| Formula | Symmetry | System | Theory | Remark | Result | observed |
|---|---|---|---|---|---|---|
| CoNi3Si8 | Cmmm | Fe substituting for Ni (site 1 of 2), 1 in 6 | DFT-r2SCAN | - | substitution energy 0.18 eV | - |
| half-Heusler TaFeSb(110) surface | F-43m | slab thickness = 18.9 Å | DFT-PBE | doubtful | theoretical band gap 0.00 eV | bulk TaFeSb (F-43m): band gap = 0.53 eV (room-temperature FTIR reflectance) |
| MgCdSn₂O₆ | R3 | - | SevenNet-0 (machine-learned potential) | - | B_0 138 GPa | - |
| monoclinic KO₃Cl(010) surface | P2₁/m | slab thickness = 5.6 Å | DFT-r2SCAN | - | electron affinity 0.98 eV | - |